Calculated properties

ordered Cd₀.₅Hg₀.₅Se (P-4m2, #115), at 2 GPa
functional: B3LYP
calculated smallest direct gap: 1.091 eV

Ga1 In2 N3 (Cm, #8), -0.5% biaxial strain in the (010) plane
functional: PBEsol
calculated smallest direct gap: 0.200 eV

zinc-blende GaP (F-43m), -1% biaxial strain in the (110) plane
functional: PW91
calculated smallest direct gap: 1.513 eV
measured: unstrained GaP (F-43m): smallest direct gap = 2.77 eV (298 K, spectroscopic ellipsometry)

CsCl-type cesium bromide, at 1.5 GPa
functional: LDA
calculated smallest direct gap: 4.399 eV
measured: CsBr (Pm-3m) at ambient pressure: band gap = 7.3 eV

Sc2InAl3N6 (Cm), -1.5% biaxial strain in the (001) plane
functional: PBEsol
calculated smallest direct gap: 1.999 eV

In1 Mg4 Nb1 O8 (I-4, #82)
functional: LDA
calculated smallest direct gap: 2.546 eV

gamma-tin nitride
functional: HSEsol
calculated smallest direct gap: 1.579 eV
measured: band gap = 1.6 eV (powder, soft X-ray absorption and emission spectroscopy)

Nb1 O5 Ta1 (Pmm2, #25), +3.6% shear strain between [100] and [010]
functional: HSE06@PBE
calculated smallest direct gap: 4.579 eV

Ga3AlN4 (P-43m), -0.8% biaxial strain in the (001) plane
functional: HSE06@PBE
calculated smallest direct gap: 3.682 eV
measured: Ga3AlN4 (alloy, P63mc): band gap = 3.95 eV (film, 106 nm, 300 K, spectroscopic ellipsometry)

O6 Pb1 Sr1 Ti2 (I-42m, #121), +3% biaxial strain in the (001) plane
functional: PBEsol
calculated smallest direct gap: 1.789 eV

Cd1 Pb1 Se2 (R-3m, #166), at 1 GPa
functional: r2SCAN
calculated smallest direct gap: 1.146 eV

ordered Hf₀.₇₅Ti₀.₂₅S₂ (I-42m, #121)
functional: LDA
calculated smallest direct gap: 0.568 eV

Al3AsSb2 (P3m1)
functional: GW (G0W0 from PBE)
calculated smallest direct gap: 1.097 eV

berndtite (tin disulfide) (P-3m1, #164), -0.8% biaxial strain in the (0001) plane
functional: PBE+D3
calculated smallest direct gap: 1.864 eV
measured: unstrained SnS2 (CdI2 type (C6), P-3m1): smallest direct gap = 2.88 eV (direct transition, optical absorption)

Mg3 Se1 Te2 (Imm2, #44), -1.5% uniaxial strain along [100]
functional: HSE06+D3(BJ)
calculated smallest direct gap: 2.993 eV

2H-lead(II) iodide, -0.75% biaxial strain in the (0001) plane
functional: LDA
calculated smallest direct gap: 1.897 eV
measured: unstrained PbI2 (P-3m1): band gap = 2.4 eV (approximate)